DFT results

PBEsol run on wurtzite CdS (P63mc) finished: C33 = 94.78 GPa, C44 = 15.05 GPa, ν (Hill average) = 0.371, vL (polycrystal) = 4.168 km s⁻¹, polycrystalline transverse sound velocity = 1.889 km s⁻¹, Debye characteristic temperature from elastic data = 217.8 K [experimental value: C33 94.8 GPa (wurtzite), C44 14.7 GPa (hexagonal, single crystal, 293 K, ultrasonic), Poisson's ratio 0.38, longitudinal speed of sound 4.5 km/s (single crystal, 300 K, piezoelectrically active mode), transverse speed of sound 1.76 km/s, Debye temperature 219.32 K (wurtzite, from elastic constants)]
GFN1-xTB (tight binding) run on W3ReS2Se6 (P3m1) (remark: doubtful: it relaxed to a cell whose proportions differ from the given one's by over 8%) finished: C33 = 83.27 GPa, C44 = 11.66 GPa, ν (Hill average) = 0.262
PBE+D3 run on AgGaTe2 (I-42d) finished: C33 = 56.77 GPa, C44 = 21.49 GPa, ν (Hill average) = 0.346, vL (polycrystal) = 3.410 km s⁻¹, polycrystalline transverse sound velocity = 1.654 km s⁻¹, Debye characteristic temperature from elastic data = 176.4 K [experimental value: longitudinal speed of sound 2.99 km/s, Debye temperature 212 K (chalcopyrite)]
PBEsol run on α-WC finished: C33 = 991.3 GPa, C44 = 320.3 GPa, ν (Hill average) = 0.210, vL (polycrystal) = 7.165 km s⁻¹, polycrystalline transverse sound velocity = 4.339 km s⁻¹, Debye characteristic temperature from elastic data = 655.6 K [experimental value: C33 972 GPa (single crystal, ultrasonic pulse-echo), C44 328 GPa (single crystal, ultrasonic pulse-echo), Poisson's ratio 0.22 (298 K), longitudinal speed of sound 7060 m/s (ceramic, hot-pressed armor-grade), transverse speed of sound 4.4 km/s (ceramic, 98.5% dense, sound velocity measurement), Debye temperature 617 K (from elastic constants, per gram-atom basis, average or preferred value)]
vdW-DF-cx run on ScInN2 (R-3m) finished: C33 = 347.3 GPa, C44 = 86.74 GPa, ν (Hill average) = 0.257, vL (polycrystal) = 7.219 km s⁻¹, polycrystalline transverse sound velocity = 4.127 km s⁻¹, Debye characteristic temperature from elastic data = 594.6 K
PBEsol run on GeSi3 (P-4m2) finished: C33 = 145.9 GPa, C44 = 71.58 GPa, ν (Hill average) = 0.224, hardness (Vickers, empirical estimate) = 8.954 GPa, vL (polycrystal) = 7.267 km s⁻¹, polycrystalline transverse sound velocity = 4.335 km s⁻¹
PBE run on Li2TaAsO6 (R-3) finished: C33 = 294.0 GPa, C44 = 133.6 GPa
r2SCAN+D3(BJ) run on InGaAlSb3 (P3m1) finished: C33 = 103.9 GPa, C44 = 25.45 GPa, ν (Hill average) = 0.278, hardness (Vickers, empirical estimate) = 4.053 GPa, vL (polycrystal) = 4.093 km s⁻¹, polycrystalline transverse sound velocity = 2.271 km s⁻¹
PBE run on PbSi2 (P3m1), lattice fixed to that of SnSi2 finished: C33 = 128.4 GPa, C44 = 30.17 GPa
PBE run on MgSnN2 (P3m1), lattice fixed to that of MgGeN2 finished: C33 = 317.7 GPa, C44 = 29.26 GPa
PBEsol+D3 run on InTe (P63/mmc) finished: C33 = 50.14 GPa, C44 = 12.62 GPa, ν (Hill average) = 0.278
PBEsol run on SrCaSn2O6 (P4/mmm) finished: C33 = 316.2 GPa, C44 = 72.23 GPa, ν (Hill average) = 0.266, vL (polycrystal) = 6.922 km s⁻¹, polycrystalline transverse sound velocity = 3.909 km s⁻¹, Debye characteristic temperature from elastic data = 548.1 K
PBEsol run on CdZnTe2 (P3m1) finished: C33 = 86.74 GPa, C44 = 14.71 GPa, ν (Hill average) = 0.326, vL (polycrystal) = 3.425 km s⁻¹, polycrystalline transverse sound velocity = 1.739 km s⁻¹, Debye characteristic temperature from elastic data = 184.7 K
PBEsol run on Li2PtH4 (I4/mmm) finished: C33 = 69.52 GPa, C44 = 8.03 GPa, ν (Hill average) = 0.304, vL (polycrystal) = 3.224 km s⁻¹, polycrystalline transverse sound velocity = 1.712 km s⁻¹, Debye characteristic temperature from elastic data = 272.7 K
optB86b-vdW run on rock-salt HfN (Fm-3m) finished: C33 = 628.6 GPa, C44 = 117.0 GPa, ν (Hill average) = 0.257, vL (polycrystal) = 6.013 km s⁻¹, polycrystalline transverse sound velocity = 3.439 km s⁻¹, Debye characteristic temperature from elastic data = 503.8 K [experimental value: C44 150 GPa (295 K, neutron scattering), Poisson's ratio 0.25 (cubic), Debye temperature 421 K (B1, calorimetric, computed per mole of metal atoms, not per mole of all atoms, low-temperature specific heat)]
PBEsol run on LiGaS2 (P3m1) finished: C33 = 62.01 GPa, C44 = 11.65 GPa
PBEsol run on SnSi2 (P-3m1), lattice fixed to that of GeSi2 finished: C33 = 202.2 GPa, C44 = 34.47 GPa
PBE+D3(BJ) run on Zn3Se2Te (P-3m1) finished: C33 = 121.3 GPa, C44 = 38.71 GPa
PBEsol run on tetragonal AgGaS2 finished: C33 = 85.58 GPa, C44 = 26.97 GPa, ν (Hill average) = 0.363, vL (polycrystal) = 4.609 km s⁻¹, polycrystalline transverse sound velocity = 2.138 km s⁻¹, Debye characteristic temperature from elastic data = 260.0 K [experimental value: C33 75.1 GPa (chalcopyrite), C44 24.1 GPa (chalcopyrite, Brillouin scattering), Poisson's ratio 0.37, Debye temperature 255 K (T → 0 K)]
PBE+D3(BJ) run on Sb2S3 (R-3m) finished: C33 = 41.23 GPa, C44 = 23.88 GPa, ν (Hill average) = 0.230
PBE run on Sr2TiPbO6 (P4/mmm) finished: C33 = 251.2 GPa, C44 = 69.71 GPa
r2SCAN run on Nb3AlC2 (P63/mmc) finished: C33 = 352.6 GPa, C44 = 159.6 GPa, ν (Hill average) = 0.220, vL (polycrystal) = 7.728 km s⁻¹, polycrystalline transverse sound velocity = 4.630 km s⁻¹, Debye characteristic temperature from elastic data = 641.3 K
PBEsol run on Al2PAs (R3m) finished: C33 = 153.2 GPa, C44 = 37.44 GPa, hole effective mass (harmonic mean over directions) = 0.277 mₑ
PBE run on ZrSiC2 (P3m1) finished: C33 = 347.9 GPa, C44 = 4.43 GPa, ν (Hill average) = 0.397